* sodium yttrium sulfide (NaYS2) (R-3m, rhombohedral): SCAN computed minimum direct energy gap 3.546 eV
* Ba3HfZrTiO9 (P3m1), -1% biaxial strain in the (0001) plane: DFT (r2SCAN) V/N 14 A^3/atom
* NiYGe2 (R-3m, rhombohedral): hybrid DFT (HSE06) V/N 18 A^3/atom
* VCrB2 (Amm2), at 10 GPa: optB86b-vdW V/N 8 A^3/atom
* AlGa2InN2As2 (Pm, monoclinic), at 4 GPa: PET-OMat-S (machine-learned potential) V/N 17 A^3/atom
* ZnMgO2 (I41/amd, tetragonal), -1.6% uniaxial strain along [001]: WC strain-induced change in total energy 1.535 meV atom⁻¹, uniaxial stress (tension positive) -3.313 GPa
* ZrBa2GeO6 (P4/mmm, tetragonal): DFT-PBEsol formation energy -2.9 eV/atom
* WCo2 (Immm): DFT-PBEsol net spin moment 0.3 μB per atom
* TiTaCu2 (Pmmm), on the lattice of TiTaAl2: DFT-PBEsol average nearest-neighbor distance 2.784 angstrom, average Cu-site bond length (12 nearest neighbors) 2.831 angstrom
* Mg2CaSb2 (P-3m1, trigonal), +1% uniaxial strain along [11-20]: BLYP V/N 30 A^3/atom; vs measured: unstrained Mg2CaSb2 (P-3m1): volume 28.51 Å³/atom (diffraction)
* Zn5S2Se3 (Imm2, orthorhombic), +2.4% uniaxial strain along [010]: DFT (r2SCAN) ε(0) 9
* NbHf2ScO8 (I-4, tetragonal): DFT (r2SCAN) formation energy -3.5 eV/atom
* LiNaK2Se2 (P-4m2, tetragonal): r2SCAN+D4 orientationally averaged electronic relative permittivity εr,∞ 3.603, static refractive index n(0) averaged over directions 1.898, Δn (ne − no) -0.017
* LiPt2Y (I4/mmm, tetragonal): hybrid DFT (HSE06) (remark: doubtful: it includes the strain energy of another functional's geometry) formation energy -1.0 eV/atom
* NbMo4Pt2Rh (P-4m2): SOGGA11 V/N 16 A^3/atom
* α-PtTi, +3.38% shear strain between [100] and [010]: DFT-PBEsol lowest optical phonon frequency at Γ (imaginary shown as negative) 70.84 cm^-1
* GaAl4Sb5 (I-4m2): PBEsol+D3(BJ) V/N 29 A^3/atom
* Au2K6IBr3 (C2, monoclinic): DFT-PBEsol formation energy -1.2 eV/atom
* ZrRuAl (P-62m): SCAN+rVV10 V/N 17 A^3/atom
* YAs2P (Pm, monoclinic): DFT (r2SCAN) average Y-site bond length (9 nearest neighbors) 3.014 angstrom
* Zn3CdSe2Te2 (Pm, monoclinic), -3.6% biaxial strain in the (010) plane, other dimensions held: Stillinger-Weber (force field) (remark: without LO-TO splitting) ω_max(Γ) 325 cm^-1
* AuSe2 (P63/mmc): BLYP DOS within ~0.2 eV of EF 0.615 states/eV per atom
* InSc2Mg (P4/mmm, tetragonal): DFT-PBEsol V/N 22 A^3/atom
* Ga4In2PAs5 (Pmm2, orthorhombic), -2.4% uniaxial strain along [001]: GLLB-SC computed energy gap 0.7 eV